optB88-vdW predicts that BaSr2CdTe4 (P2/m) has a hole mass (harmonic mean over directions) of 0.287 m_e.
mBJ gives AlNiTlF₆ (P312, no. 149) a net moment of 0.22 μB per atom.
MS2 predicts that BiCaSeS (R3m, no. 160) has a density of states within about 0.2 eV of the Fermi level of 0.580 states/eV per atom and a mean Fermi velocity of 3.914 10⁵ m/s.
TASK predicts that Ga₃Se₂S (P3m1, no. 156) has a mean electron mass of 0.32 electron masses.
DFT-r2SCAN predicts that iron trigallide (P4₂/mnm, no. 136) has a volume of 15.5 Å³ per atom. In the lab, it shows a volume of 16.07 Å³/atom (diffraction).
GW (G₀W₀@r2SCAN) gives BiLi₉Sb₂ (Immm, no. 71) (biaxial ε∥ = -0.75%, (001) plane) (remark: doubtful: the k-mesh, or the interpolation on it, may be too coarse) a calculated band gap of 1.13 eV.
r2SCAN+rVV10 gives GePtS₃Se (Pm, no. 6) (same cell size and shape as ZrPtS₃Se) a calculated smallest direct gap of 1.236 eV.
rVV10 predicts that Pd₂TeSeO₆ (Cm, no. 8) (+2% uniaxial strain parallel to [010]) has a lattice constant a of 7.959 Å, a lattice constant b of 7.258 Å, a lattice constant c of 6.481 Å, a density of 5.607 g/cm³, a mean distance to the nearest neighbour of 1.882 Å and a shortest distance from Se to its first shell of neighbours of 1.738 Å.
DFT-r2SCAN predicts that ZnPo (F-43m) has a volume of 31.6 Å³ per atom. As measured, ZnPo (F-43m) has a volume of 31.39 Å³/atom (diffraction).
DFT-PBEsol predicts that ZnMo (I4/mmm, no. 139) (biaxial ε∥ = -1%, (100) plane) has a volume of 14.4 Å³ per atom.
DFT-PBEsol predicts that dizinc titanate (P4₃22, no. 95) (biaxial ε∥ = -1.5%, (001) plane) has an energy relative to the unstrained cell of 3.031 meV/atom and a mean in-plane stress, positive in tension of -2.930 GPa.
DFT-r2SCAN predicts that CoSr₂O₃Cl (P4/nmm, no. 129) (alternating spin-up and spin-down (100) planes) (remark: doubtful: the run may have ended in a false, metastable or unconverged electronic or spin state) has a density of states within about 0.4 eV of the Fermi level of 0.445 states/eV per atom and a largest spin moment on one atom of 2.516 μB. When CoSr2O3Cl (P4/nmm) is measured, the ordered moment is 2.82 μB (for Co, 3 K, neutron powder diffraction).
r2SCAN-L gives AuPd₂Te₆ (P3̄1m, no. 162) (biaxial ε∥ = -1.2%, (0001) plane) (remark: doubtful) a density of states within about 0.2 eV of the Fermi level of 0.531 states/eV per atom.
DFT-r2SCAN predicts that Na2MnS2 (Ibam) (remark: not the ground state) has a volume of 22.0 Å³ per atom.
DFT-HSE06 predicts that Cu₂AgRu (P2/m, no. 10) has a density of states within about 0.2 eV of the Fermi level of 0.203 states/eV per atom and a mean Fermi velocity of 9.384 10⁵ m/s.
MACE-MPA-0 (machine-learned potential) predicts that LaZrNi2Ge2 (P-3m1) has an elastic constant C44 of 45.57 GPa, a Poisson's ratio (Hill average) of 0.276, a longitudinal speed of sound in a polycrystal of 4.864 km/s, a transverse speed of sound in a polycrystal of 2.707 km/s and an elastic Debye temperature of 338.1 K.